DFT results

[DFT (PBEsol)] Al1 Ga1 N4 Sc1 Y1 (Cm, No. 8): theoretical density = 5.228 g/cm3, lattice parameter b = 3.171 angstrom, unit-cell edge length c = 5.444 angstrom, interaxial angle β in the conventional cell = 102.3 deg, average bond length from Y to its 6 closest atoms = 2.341 angstrom, average bond length from Al to its 6 closest atoms = 2.147 angstrom
[DFT (PBE)] Cd2 S1 Se1 (P3m1, No. 156), (11-20) slab, 4.3 Å film: IP = 6.03 eV
[PBE+D3(BJ)] Mo1 Se2 Te2 W1 (Pmn21, No. 31): unit-cell parameter a = 3.352 angstrom, lattice parameter b = 6.100 angstrom, unit-cell edge length c = 13.54 angstrom, theoretical density = 8.312 g/cm3, mean nearest-neighbour (NN) spacing = 2.614 angstrom, average interlayer distance d = 6.771 angstrom
[vdW-DF-cx] Al3 Pt2 (P-3m1, No. 164), (10-10) slab, 14.6 Å film: vacuum work function = 4.74 eV
[DFT (PBEsol)] Al1 Ga1 Sb2 (Pmc21, No. 26): lowest zone-centre optic mode frequency (negative when imaginary) = 39.65 1/cm
[optB88-vdW] WC-type NbN, (11-20) slab, 8.8 Å film: density of states within about 0.2 eV of the Fermi energy = 0.572 states/eV per atom
[DFT (PBEsol)] Al1 Co1 Fe2 (P4/mmm, No. 123): total magnetic moment per atom = 1.37 μB/atom
[DFT (PBEsol)] ScMnNi2P2 (Pmc21), (010) surface, 6.9 Å film: vacuum work function = 3.13 eV
[r2SCAN meta-GGA] Ba1 Ca1 Hf1 O6 Ti1 (I-4, No. 82) (remark: doubtful: it includes the strain energy of another functional's geometry): energy relative to the composition-weighted average of BaCaTi2O6 and BaCaHf2O6 in their I-42m forms = 5.916 meV/atom
[DFT (PBE)] Si6C3SnGe2 (Cm): heat of formation = 0.37 eV atom⁻¹
[DFT-LDA] γ-GaSe (R3m, No. 160) (remark: doubtful: it includes the strain energy of another functional's geometry): heat of formation = -0.57 eV atom⁻¹; vs experiment: GaSe (P-6m2): formation enthalpy = -159 kJ/mol (298 K)
[LDA+U] H2MnO2, sheet: maximum atom-resolved spin moment = 4.504 μB